First-principles data

At the PBE level, cubic Ga3Au (space group Pm-3n) (at 5 GPa) (remark: doubtful) shows a density of states within about 0.2 eV of the Fermi energy of 0.409 states/eV per atom.
According to MACE-MPA-0 (machine-learned potential), cubic Laves phase Ni2Zr has a mean atomic volume of 14.0 Å^3/atom. In experiments on it, the volume is 13.84 Å³/atom (diffraction).
According to PBE, monoclinic Al4Ga3PAs6 (space group Cm) (-2% biaxial strain in the (100) plane) has an energy difference ΔE with respect to the unstrained lattice of 9.114 meV atom⁻¹ and a direction-averaged in-plane stress σ_ip (positive for tension) of -3.148 GPa.
According to PBEsol, monoclinic Ni5PtFe4 (space group P2/m) (-4.5% biaxial strain in the (100) plane, other dimensions held) has an average nearest-neighbor distance of 2.374 angstrom, a shortest Ni–neighbor distance in the first coordination shell of 2.343 angstrom and a first-shell Ni bond distance (max.) of 2.569 angstrom.
At the PBE level, monoclinic CSi7 (space group Pm) (-4.5% uniaxial strain along [100]) shows a density of states within about 0.2 eV of the Fermi energy of 0.094 states/eV per atom, an energy difference ΔE with respect to the unstrained lattice of 27.72 meV atom⁻¹ and a uniaxial stress (tension positive) of -11.10 GPa.
According to LDA, 2H-WSe2 (+3% biaxial strain in the (0001) plane) has a calculated bandgap of 0.79 eV. In the lab, unstrained WSe2 (P63/mmc) shows a band gap of 1.2 eV (indirect).
According to HSE06@PBE, monoclinic Ge4N4OS (space group Cm) (-1% biaxial strain in the (001) plane) has a calculated minimum direct band gap of 4.309 eV.
At the PET-OMat-S (machine-learned potential) level, rhombohedral Al2In3As2Sb3 (space group R3m) (-2% biaxial strain in the (0001) plane) shows an energy difference ΔE with respect to the unstrained lattice of 7.331 meV atom⁻¹ and a direction-averaged in-plane stress σ_ip (positive for tension) of -1.909 GPa.
At the MACE-MPA-0 (machine-learned potential) level, rhombohedral Al3GaIn3As7 (space group R3m) shows a K_0 of 61 GPa.
According to PBE, Au3Se2 (space group P4mm) (remark: doubtful: it includes the strain energy of another functional's geometry) has a formation energy from the elements of 0.23 eV atom⁻¹.
At the SevenNet-l3i5 (machine-learned potential) level, CdZnO2 (space group P3m1) shows a formation energy from the elements of -1.18 eV atom⁻¹.
According to PBEsol, rhombohedral ZnGaInO4 (space group R3m) (-2.4% biaxial strain in the (0001) plane) has an a of 3.238 angstrom, a unit-cell parameter c of 26.39 angstrom, a density of 6.526 g/cm^3, an average nearest-neighbor distance of 1.971 angstrom, a shortest Zn–neighbor distance in the first coordination shell of 1.962 angstrom and a first-shell Zn bond distance (max.) of 1.975 angstrom. In experiments on ZnGaInO4 (amorphous), the density is 5.9 g/cm³ (film, X-ray reflectivity).